Computed values

β-tin (I4_1/amd), at 2 GPa; LDA; DOS near E_F (about ±0.2 eV) 0.457 states/eV per atom; mean Fermi velocity ⟨v_F⟩ 13.06 10⁵ m/s
hexagonal TiWHfC (P-6m2); WC (remark: doubtful: it includes the strain energy of another functional's geometry); formation enthalpy -0.29 eV atom⁻¹
beta-cristobalite silica (I-42d), +2% uniaxial strain along [001], other dimensions held; GW (G₀W₀@PBE); calculated E_g^dir 8.839 eV [lab value: unstrained SiO2 (P42/mnm): optical gap = 8.75 eV (single crystal, 290 K, optical absorption threshold)]
heazlewoodite-type trinickel diselenide; PBEsol; crystallographic density D_x 7.632 g/cm3; average nearest-neighbor distance 2.339 Å; unit-cell edge length a 5.944 Å; c-axis length 7.126 Å; average distance from the Se site to its 6 nearest neighbors 2.353 Å [lab value: density = 7.287 g/cm³ (rhombohedral, X-ray density), a = 6.029 Å (α, heazlewoodite type, X-ray diffraction)]
monoclinic aluminum niobate (AlNbO4) (C2/c); LDA; transverse sound velocity v_t of the polycrystalline aggregate 4.459 km s⁻¹; Debye characteristic temperature from elastic data 709.2 K
hexagonal lanthanum bromide (P6_3/m); PBEsol; Voigt–Reuss–Hill shear modulus 16.40 GPa; E_Hill 41.94 GPa; stiffness matrix element C11 44.38 GPa; stiffness matrix element C12 16.43 GPa; stiffness matrix element C13 28.79 GPa
hexagonal Nb2CN (P-6m2); r2SCAN; mean atomic volume 10.9 Å^3/atom
tetragonal NiRuCu2 (I4/mmm); MACE-MPA-0 (machine-learned potential); stiffness matrix element C44 106.5 GPa; ν_H 0.346; longitudinal wave velocity of the polycrystalline aggregate 5.277 km s⁻¹; transverse sound velocity v_t of the polycrystalline aggregate 2.562 km s⁻¹; Debye characteristic temperature from elastic data 371.1 K
hexagonal ScAuGa (P6_3mc); LAK; DOS near E_F (about ±0.2 eV) 0.479 states/eV per atom
layered LiRhO2; PBEsol; bulk modulus B_0 132 GPa
Na3As-type lithium phosphide, +1% biaxial strain in the (11-20) plane; PBEsol on HSE06 bands with spin–orbit coupling; electron mobility (directional average, 300 K) 231.8 cm²/Vs; mean electron mobility in the plane of strain at 300 K 239.8 cm²/Vs; out-of-plane electron mobility at 300 K under in-plane strain 215.9 cm²/Vs; p-type carrier mobility at 300 K (orientational average) 51.16 cm²/Vs; ⟨μ_h⟩ in the strained plane (300 K) 32.12 cm²/Vs; hole mobility μ_h normal to the plane of strain at 300 K 89.24 cm²/Vs
tetragonal ordered Zn0.5Cd0.5Te (P-4m2); PBEsol; crystallographic density D_x 5.805 g/cm3; average nearest-neighbor distance 2.685 Å; average distance from Cd to its 4 nearest neighbors 2.795 Å; average distance from Zn to its 4 nearest neighbors 2.648 Å
Mg3PbSe4 (Pm-3m); PBEsol; DOS near E_F (about ±0.4 eV) 0.049 states/eV per atom; Voigt–Reuss–Hill shear modulus 36.36 GPa; E_Hill 90.76 GPa; mixing enthalpy with respect to Fm-3m PbSe and Fm-3m MgSe 106.1 meV/atom; ν_H 0.248; longitudinal wave velocity of the polycrystalline aggregate 4.476 km s⁻¹
cubic LiAu5 (F-43m); PET-OMat-S (machine-learned potential); formation enthalpy -0.17 eV atom⁻¹
Ti2RuCu (P4mm); PBE (remark: doubtful: the average over energy may be far from the value at the Fermi level itself, and can even change the other way); DOS near E_F (about ±0.2 eV) 0.919 states/eV per atom
hexagonal TiTaN2 (P-6m2); PBE; mean atomic volume 10.2 Å^3/atom
trigonal CdSnS2 (P3m1), on the lattice of CdZnS2; WC; calculated bandgap 0.00 eV
rhombohedral Al4C3 (R-3m); PBEsol; mean atomic volume 11.5 Å^3/atom [lab value: volume = 11.42 Å³/atom (diffraction)]
B2 MgAg (Pm-3m); EAM (force field); mean atomic volume 19.7 Å^3/atom [lab value: volume = 18.00 Å³/atom (diffraction)]
γ-silver iodide; PBE; average electron effective mass 0.18 m_0 [lab value: AgI (phase not stated): electron mass = 0.53 m_e (weighted average over directions)]
trigonal ScYAlN3 (P3m1); PBEsol; crystallographic density D_x 4.992 g/cm3; average nearest-neighbor distance 2.210 Å; unit-cell edge length a 3.180 Å; c-axis length 7.704 Å; average distance from the Y site to its 6 nearest neighbors 2.340 Å
trigonal TiHfCP (P3m1); PBEsol; Debye characteristic temperature from elastic data 387.0 K
MoAl5 (P6322); LDA; mean atomic volume 14.8 Å^3/atom [lab value: volume = 15.43 Å³/atom (diffraction)]
orthorhombic ordered Si0.5Ge0.5 (Pmma), -0.5% biaxial strain in the (001) plane; r2SCAN; mean atomic volume 21.2 Å^3/atom